| compound | symmetry | case | theory | remark | ΔH_f [eV/atom] | observed |
|---|---|---|---|---|---|---|
| Nb₄Sr₅O₁₅ | No. 165 | - | DFT-PBE | - | -2.94 | - |
| In₂Eu₃P₄ | No. 58 | - | DFT-PBEsol | - | -0.91 | - |
| InNd₄SbS₉ | No. 96 | - | PBE0 | - | -1.75 | - |
| Sn₇Ru₃ | No. 229 | - | vdW-DF3-opt2 | - | -0.19 | - |
| Heusler GaTiNi₂ | No. 225 | r2SCAN-optimized structure | RPA | from hcp Ti | -0.55 | formation enthalpy -170 kJ/mol (298 K, direct reaction calorimetry) |
| rock-salt sodium hydride | - | - | optB88-vdW | - | -0.31 | formation enthalpy -56.3 kJ/mol (at 298 K, from a table of selected values) |
| spinel disodium tungstate | - | - | HSE06, corrected for spin-orbit coupling | - | -2.16 | formation enthalpy -1545 kJ/mol (reaction calorimetry) |
| potassium chromate(VI) | No. 62 | - | BEEF-vdW | - | -2.10 | formation enthalpy -1383 kJ/mol (orthorhombic, 298 K) |
| CrB-type NiZr | - | - | r2SCAN0 | - | -0.36 | formation enthalpy -101 kJ/mol, or -0.523 eV per atom (give or take 0.016, by direct synthesis calorimetry) |
| Al₃Pd₂Sm | No. 191 | - | vdW-DF-cx | - | -0.85 | - |
| cubic BaSnO3 | Pm-3m | - | PBE0 | - | -2.28 | - |
| Ag₂KSbS₄ | No. 121 | - | vdW-DF2 | - | -0.48 | - |
| ordered Ba₀.₆Sr₀.₄TiO₃ | No. 12 | - | r2SCAN+rVV10 | - | -3.50 | - |
| Na2ZnGe2S6 | Cc | - | BLYP | it relaxed far from the starting structure | -0.76 | - |
| α-copper indium diselenide | - | - | SCAN | - | -0.50 | formation enthalpy -200 kJ/mol |
| ScCl3 | R-3 | - | DFT-PBEsol | - | -2.20 | formation enthalpy -943.8 kJ/mol (298 K) |
| lithium copper vanadate | No. 74 | - | r2SCAN+rVV10 | - | -2.06 | - |
| MgZn2-type Fe₂Sc | - | - | r2SCAN+rVV10 | - | -0.14 | - |
| LGSe | No. 33 | - | HSEsol | - | -1.04 | - |
| Al2SiO4(OH)2 | Pnma | - | r2SCAN+D3 | - | -2.65 | - |
| AgTlTe₂ | No. 119 | - | r2SCANh | - | -0.04 | formation enthalpy -62.1 kJ/mol (298 K, EMF) |
| Cu2Sb-type dimanganese antimonide | - | - | PET-OMat (a learned potential that was trained on PBE), at its own relaxed structure and not DFT's | - | 0.11 | formation enthalpy -0.113 eV/atom (298 K) |
| FeSi-type GaPd | - | - | PET-OMATPES (a learned potential that was trained on r2SCAN), at its own relaxed structure and not DFT's | - | -0.66 | formation enthalpy -143.2 kJ/mol, or -0.7421 eV/atom (powder, direct synthesis calorimetry) |
| hauerite (manganese disulfide) | - | - | r2SCAN+D4 | - | -0.76 | formation enthalpy -53.5 kcal/mol (298 K) |
| RhSn2 | I4/mcm | - | PET-OMATPES (a learned potential that was trained on r2SCAN), at its own relaxed structure and not DFT's | - | -0.35 | - |
| NdPt2 | Fd-3m | - | MS2 | - | -1.06 | formation enthalpy -293.8 kJ/mol (powder, direct synthesis calorimetry) |
| Mo₂Hf | No. 227 | - | HSE06+D3 | - | -0.13 | formation enthalpy -19.2 kJ/mol, or -0.06633 eV/atom (powder, high-temperature direct synthesis calorimetry) |
| Mn₂CaO₄ marokite | - | - | r2SCAN0 | - | -2.48 | - |
| orthorhombic platinum silicide | - | - | DFT-PBEsol | - | -0.73 | formation enthalpy -120 kJ/mol (298.15 K) |
| C14 HfMn2 | P63/mmc | - | r2SCAN, corrected for spin-orbit coupling | - | -0.20 | formation enthalpy -61 kJ/mol (give or take 0.021, by direct synthesis calorimetry) |
| yttrium dialuminide | No. 227 | - | rev-vdW-DF2 | - | -0.56 | formation enthalpy -151 kJ/mol (298 K) |
| FeAl | Pm-3m | - | DFT-PBE | - | -0.32 | formation enthalpy -50 kJ/mol (thermochemical measurement) |